Calculated properties

Hg2ZnSe3 (space group P3m1, #156) was studied in MN12-SX, where its computed maximum gap around the Fermi energy equals 0.315 eV and its computed energy separation between the highest filled and lowest empty states equals 0.315 eV.
MgCdZnO3 (space group P-4m2, #115) was studied in HSE06, where its computed maximum gap around the Fermi energy equals 2.264 eV and its computed energy separation between the highest filled and lowest empty states equals 2.264 eV.
Within HSE12s, N substituting for O (next to 1 Ge, 1 Hf and 1 Sn) in HfSnGe2O8 (space group C2/m) (1 in 24) is found to have a computed maximum gap around the Fermi energy of 3.527 eV, a computed energy separation between the highest filled and lowest empty states of 3.527 eV, a cell spin magnetic moment of 1 μ_B and a largest local spin magnetic moment μ_spin of 0.710 μ_B.
Within HSE06+D3(BJ), Ga substituting for Hg (site 1 of 2) in Hg3ZrSe2Cl6 (space group P21/c) (8.33% Ga) is found to have a computed maximum gap around the Fermi energy of 2.248 eV, a computed energy separation between the highest filled and lowest empty states of 0.808 eV, a cell spin magnetic moment of 1 μ_B and a largest local spin magnetic moment μ_spin of 0.273 μ_B.
Within HSE06, substitutional bismuth on the sulfur site (Bi_S) in Rb3KS2 (space group P-4m2, #115) (substitution level 1/8) (remark: doubtful) is found to have a computed maximum gap around the Fermi energy of 0.893 eV.
Within r²SCANh, Ba4SeTe3 (space group Pmmm, #47) is found to have a computed maximum gap around the Fermi energy of 2.466 eV and a computed energy separation between the highest filled and lowest empty states of 2.466 eV.
Within HSE06, substitutional lanthanum on the hafnium site (La_Hf) (site 2 of 2) in HfSnO4 (space group Pmmm, #47) (substitution level 1/4) (remark: doubtful: the run may have ended in a false, metastable or unconverged electronic or spin state) is found to have a computed maximum gap around the Fermi energy of 3.140 eV, a cell spin magnetic moment of 0.250 μ_B and a largest local spin magnetic moment μ_spin of 0.037 μ_B.
Within PBEsol, a neutral aluminum vacancy (V_Al) (site 1 of 2) in ScAlN2 (space group P2/m, #10) (48 atoms/cell) is found to have a computed maximum gap around the Fermi energy of 0.901 eV and a computed energy separation between the highest filled and lowest empty states of 0.000 eV.
Ag2Al2S3Te (space group C2, #5) was studied in r²SCAN+rVV10, where its computed maximum gap around the Fermi energy equals 2.014 eV and its computed energy separation between the highest filled and lowest empty states equals 2.014 eV.
KH3Cu2S2O10 (space group C2/m) was studied in WC, where its computed maximum gap around the Fermi energy equals 3.407 eV and its computed energy separation between the highest filled and lowest empty states equals 0.296 eV.
Be substituting for Ge in ZrGeO4 (space group C2/c) (1 in 4) was studied in DD-r²SCANH, where its computed maximum gap around the Fermi energy equals 3.144 eV, its computed energy separation between the highest filled and lowest empty states equals 2.516 eV, its cell spin magnetic moment equals 2 μ_B and its largest local spin magnetic moment μ_spin equals 0.714 μ_B.
Within PBE0, substitutional nickel on the vanadium site (Ni_V) in VNbO4 (space group C2/c, #15) (substitution level 1/4) (remark: doubtful) is found to have a computed maximum gap around the Fermi energy of 1.720 eV.
A neutral sulfur vacancy (V_S) (site 1 of 3) in a sheet of Hf2PtS3Se3 (27 atoms/cell) was studied in HSE06, where its computed maximum gap around the Fermi energy equals 0.770 eV and its computed energy separation between the highest filled and lowest empty states equals 0.770 eV.
Within HSE06, In3AlO6 (space group P-6m2, #187) is found to have a computed maximum gap around the Fermi energy of 2.780 eV and a computed energy separation between the highest filled and lowest empty states of 2.780 eV.
A neutral titanium-on-germanium antisite defect (Ti_Ge) in ZrTi2GeO8 (space group Cmm2, #35) (48 atoms/cell) was studied in r²SCAN+D3(BJ)-ATM, where its computed maximum gap around the Fermi energy equals 2.184 eV and its computed energy separation between the highest filled and lowest empty states equals 2.184 eV.
Al3P2As (space group P-4m2, #115) was studied in HSE06, where its computed maximum gap around the Fermi energy equals 2.136 eV and its computed energy separation between the highest filled and lowest empty states equals 2.136 eV.
Within HSE06, In2Ga5As6Sb (space group Imm2, #44) is found to have a computed maximum gap around the Fermi energy of 0.464 eV and a computed energy separation between the highest filled and lowest empty states of 0.464 eV.
In5Al2As4Sb3 (space group Cm) was studied in PBE0, where its computed maximum gap around the Fermi energy equals 1.100 eV and its computed energy separation between the highest filled and lowest empty states equals 1.100 eV.
In the lab, undoped SnO2 (P42/mnm) shows a band gap of 3.6 eV (300 K, optical). Within AM05, substitutional zirconium on the tin site (Zr_Sn) in rutile SnO2 (space group P4_2/mnm, #136) (doped with 12.5% zirconium) is found to have a computed maximum gap around the Fermi energy of 0.881 eV and a computed energy separation between the highest filled and lowest empty states of 0.881 eV.
Within HSE06, substitutional lead on the silicon site (Pb_Si) (site 2 of 2) in SnSiGe2 (space group P-4m2, #115) (substitution level 1/6) is found to have a computed maximum gap around the Fermi energy of 0.424 eV and a computed energy separation between the highest filled and lowest empty states of 0.424 eV.
A neutral oxygen vacancy (V_O) (next to 1 Cu and 2 Si) in CuGaSi2O6 (space group R3, #146) (40 atoms/cell) was studied in HSEsol, where its computed maximum gap around the Fermi energy equals 2.663 eV and its computed energy separation between the highest filled and lowest empty states equals 2.663 eV.
Within HSE06, a neutral bismuth-on-indium antisite defect (Bi_In) in BiInF6 (space group R-3, #148) (32 atoms/cell) is found to have a computed maximum gap around the Fermi energy of 5.154 eV and a computed energy separation between the highest filled and lowest empty states of 5.154 eV.
Within HSE06+D3(BJ), substitutional sulfur on the tellurium site (S_Te) (site 6 of 6) in BiIn2SbTe6 (space group Cm, #8) (substitution level 1/18) is found to have a computed maximum gap around the Fermi energy of 0.411 eV and a computed energy separation between the highest filled and lowest empty states of 0.411 eV.
As measured, undoped Cu2CdSnS4 (I-42m) has a band gap of 1.38 eV. Within sX-LDA, substitutional gold on the copper site (Au_Cu) in stannite Cu2CdSnS4 (space group I-42m, #121) (substitution level 1/8) is found to have a computed maximum gap around the Fermi energy of 1.283 eV and a computed energy separation between the highest filled and lowest empty states of 1.283 eV.